Calculated properties

When triclinic GaAlSTeSe in P1, triclinic (71% unlike-species pairs, P1 ordering) is calculated with r2SCAN, the volume is 27 Å³ per atom. When triclinic Sc₂SO₅ in P1, triclinic (5 GPa) is calculated with r2SCAN, the volume is 12 Å³ per atom. When rhombohedral Ta-W-Nb compound Ta₂W₃Nb₂ in R3̄m, rhombohedral is calculated with SCAN+rVV10, the volume is 17 Å³ per atom. We ran PBEsol on monoclinic AcLaTl₂Te₃Se in C2/m, monoclinic (biaxially strained by +0.5% in the (001) plane) and found that its volume is 36 Å³ per atom. We ran rVV10 on trigonal V₂Pt₂Se₇Te in P3m1, trigonal (without spin polarization) and found that its volume is 23 Å³ per atom. When rhombohedral GaIn₄AsSb₄ in R3m, rhombohedral (+1.5% uniaxial deformation along [0001]) is calculated with PBEsol, the volume is 33 Å³ per atom. When trigonal magnesium cadmium zinc sulfide (Mg₂CdZnS₄) in P3m1, trigonal is calculated with SCAN+rVV10, the volume is 22 Å³ per atom. We ran rev-vdW-DF2 on Al3Se2S in P3m1 and found that its volume is 24 Å³ per atom. We ran HSE06 on orthorhombic ZrTi₂Pt₂NiGe₃ in Imm2, orthorhombic and found that its volume is 17 Å³ per atom. When orthorhombic dicobalt carbide in Pnnm, orthorhombic (-0.8% uniaxial deformation along [001]) is calculated with r2SCAN, the volume is 9 Å³ per atom. Experimentally, unstrained Co2C (Pnnm) has a volume of 9.38 Å³/atom (diffraction). When orthorhombic C₄H₆O₂ in Fdd2, orthorhombic (8 GPa) is calculated with MACE-MPA-0+D3(BJ) (machine-learned potential) (remark: doubtful: it relaxed to a cell whose proportions differ from the given one's by over 8%), the volume is 7 Å³ per atom. When tetragonal Ga₅N₄P in I4̄m2, tetragonal (biaxially strained by +0.5% in the (001) plane) is calculated with SG4, the volume is 13 Å³ per atom.